First-principles data

Within Stillinger-Weber (force field), rhombohedral HgTe5Zn4 in R3m (remark: without LO-TO splitting) is found to have a highest-frequency Γ mode without LO–TO splitting of 275 cm⁻¹.

rhombohedral Au4CsRb3 in R-3m was studied in DFT (PBEsol) (remark: without LO-TO splitting), where its highest-frequency Γ mode without LO–TO splitting equals 80 cm⁻¹.

orthorhombic Pb4Se5Sn in Immm was studied in DFT (PBEsol) (remark: without LO-TO splitting), where its highest-frequency Γ mode without LO–TO splitting equals 147 cm⁻¹. Experimentally, Pb0.8Sn0.2Se (alloy, Fm-3m) has a highest zone-centre phonon of 49 cm⁻¹ (film, 300 K, infrared reflectance).

tetragonal AgNi2Si in P4/mmm was studied in SevenNet-l3i5 (machine-learned potential) (remark: without LO-TO splitting), where its highest-frequency Γ mode without LO–TO splitting equals 340 cm⁻¹.

Within DFT (PBEsol), tetragonal PdTa5 in P4/mmm (remark: without LO-TO splitting) is found to have a highest-frequency Γ mode without LO–TO splitting of 175 cm⁻¹.

tetragonal AlCu2Ni in I-4m2 was studied in EAM (force field) (remark: without LO-TO splitting), where its highest-frequency Γ mode without LO–TO splitting equals 303 cm⁻¹.

hexagonal La3Ni2RhSn3 in P-62m was studied in DFT (PBEsol) (remark: without LO-TO splitting), where its highest-frequency Γ mode without LO–TO splitting equals 196 cm⁻¹.

Within DFT (PBEsol), hexagonal C2GaSbSc4 in P-6m2 (remark: without LO-TO splitting) is found to have a highest-frequency Γ mode without LO–TO splitting of 555 cm⁻¹.